NbOBrI2 in C2, neutral I vacancy (site 1 of 2), 30-atom cell by r2SCAN+D3(BJ) → calculated width of the largest electronic gap close to E_F 0.556 eV, calculated occupied-unoccupied gap 0.542 eV
In4AlAs5 in I-4 by HISS → calculated width of the largest electronic gap close to E_F 1.351 eV, calculated occupied-unoccupied gap 1.351 eV
quicklime, substitutional germanium on the oxygen site (Ge_O), Ge doping level: 12.5% by WC (remark: doubtful) → calculated width of the largest electronic gap close to E_F 0.739 eV [expt.: undoped CaO (rocksalt, Fm-3m): band gap = 6.9 eV]
InGa5P4As2 in #8, substitutional zinc on the gallium site (Zn_Ga) (site 4 of 5), 1 in every 15 substituted by HSE06 → calculated width of the largest electronic gap close to E_F 1.634 eV, calculated occupied-unoccupied gap 0.000 eV
hexagonal InGaO3 in #194, substitutional aluminum on the gallium site (Al_Ga), Al doping level: 25% by B3LYP → calculated width of the largest electronic gap close to E_F 3.401 eV, calculated occupied-unoccupied gap 3.401 eV [expt.: undoped InGaO3 (β-Ga2O3 type, C2/m): band gap = 3.3 eV (approximate)]
Rb2AgCl7 in #12, neutral silver monovacancy (V_Ag), calculated in a cell of 40 atoms by HSE06 → calculated width of the largest electronic gap close to E_F 1.742 eV, calculated occupied-unoccupied gap 0.000 eV
Cd2HgZn3S6 in #6, neutral mercury-on-cadmium antisite (Hg_Cd) (site 2 of 2), calculated in a cell of 24 atoms by DD-RSH-CAM+SOC → calculated width of the largest electronic gap close to E_F 2.315 eV, calculated occupied-unoccupied gap 2.315 eV
Li4WO5 in #2, substitutional cobalt on the lithium site (Co_Li) (site 2 of 5), 1 in every 16 substituted by HSE06 (remark: doubtful) → calculated width of the largest electronic gap close to E_F 1.679 eV [expt.: undoped Li4WO5 (P-1): optical gap = 4.12 eV (powder, absorption onset in UV-Vis diffuse reflectance)]
yttrium orthovanadate in #141 by HSE12s → calculated width of the largest electronic gap close to E_F 4.828 eV, calculated occupied-unoccupied gap 4.828 eV [expt.: band gap = 3.5 eV (host of activated phosphor)]
Tl2Cu2SnSe4 in Fmm2, neutral Sn-on-Se antisite (site 1 of 2), 36-atom cell by HSE06 → calculated width of the largest electronic gap close to E_F 0.410 eV, calculated occupied-unoccupied gap 0.058 eV
ilmenite-type zinc metagermanate in #148 by DSH → calculated width of the largest electronic gap close to E_F 5.782 eV, calculated occupied-unoccupied gap 5.782 eV
CdZn6Te7 in #160 by HISS+SOC → calculated width of the largest electronic gap close to E_F 1.880 eV, calculated occupied-unoccupied gap 1.880 eV